Computed values

We ran SevenNet-0 (machine-learned potential) on Li7O6Ti [R3] and found that its Hill-averaged shear modulus GH is 37.35 GPa, its polycrystalline Young's modulus (Hill) is 96.30 GPa, its second-order elastic constant C11 is 129.4 GPa, its second-order elastic constant C12 is 58.34 GPa, its second-order elastic constant C13 is 51.13 GPa and its second-order elastic constant C33 is 108.5 GPa.

When CoSSb [P213] (-0.8% (001) biaxial strain) is calculated with GGA-PBEsol (remark: doubtful), the hole effective mass (harmonic mean over directions) is 0.467 m₀.

We ran GGA-PBEsol on Pt4SiGe3 [Pm] (+1% biaxial strain in the (010) plane, other dimensions held) and found that its density of states N(E) averaged over approximately EF ± 0.2 eV is 0.253 states/eV per atom, its strain energy per atom is 3.298 meV atom⁻¹ and its ⟨σ∥⟩ (tension positive) is 3.473 GPa.

When a 2D sheet of Ge2P2Te is calculated with r²SCAN+D3(BJ), the work function is 5.06 eV.

When FeCo2Ni [Pmm2] is calculated with GGA-PBE (remark: doubtful), the magnetic moment is 1.62 μB per atom.

We ran SevenNet-0 (machine-learned potential) on alpha-Al2O3 [R-3c] (-3.6% (0001) biaxial strain) and found that its mean atomic volume is 8.3 Å^3/atom. As measured, unstrained Al2O3 (R-3c) has a volume of 8.48 Å³/atom (diffraction).

When Cd2HgO3 [Cm] is calculated with GGA-PBE, the mean Cd-site bond distance (CN = 4) is 2.233 angstrom.

We ran LDA on cubic O2Pr (external pressure of 12 GPa) and found that its density of states N(E) averaged over approximately EF ± 0.2 eV is 2.568 states/eV per atom, its mean Fermi speed is 0.445 10⁵ m/s, its spin polarization around the Fermi energy is 100 % and its highest spin moment of any atom is 1.105 Bohr magnetons. When O2Pr (Fm-3m) at ambient pressure is measured, the ordered moment is 0.6 μB (for Pr, low temperature, approximate value).

When ordered Rb0.5Li0.5TaO3 [P4/mmm] is calculated with GGA-PBEsol, the mean atomic volume is 12.6 Å^3/atom.

We ran GGA-PBEsol on MnFePtNi5 [Immm] (+1% uniaxial strain along [001]) and found that its mean atomic volume is 11.5 Å^3/atom.

We ran GGA-PBEsol on ordered Ta1.5Nb0.5O5 [Pmm2] (+0.5% (001) biaxial strain) and found that its CBM effective mass is 0.56 m₀.

We ran GGA-PBE on MgO6Zn5 [P3m1] (+0.8% (10-10) biaxial strain) (remark: doubtful: the differences between the cells may be largely numerical noise or rounding) and found that its CBM effective mass is 0.18 m₀.

When Al3Cu2Ni [P4/mmm] is calculated with LDA, the density of states N(E) averaged over approximately EF ± 0.2 eV is 0.208 states/eV per atom.

We ran GGA-PBEsol on ordered Sn0.125Si0.875 [I-42m] (lattice parameters set to GeSi7 values) and found that its calculated energy band gap is 0.21 eV.

When ordered InGa0.5Al0.5O3 [R3] (external pressure of 8 GPa) is calculated with PBE+D3, the mean atomic volume is 10.7 Å^3/atom.

When Sr2HfZrO6 [P4/mbm] is calculated with LAK (remark: doubtful: it includes the strain energy of another functional's geometry), the configurational energy (I4/m ordering taken as zero) is 0.242 meV atom⁻¹.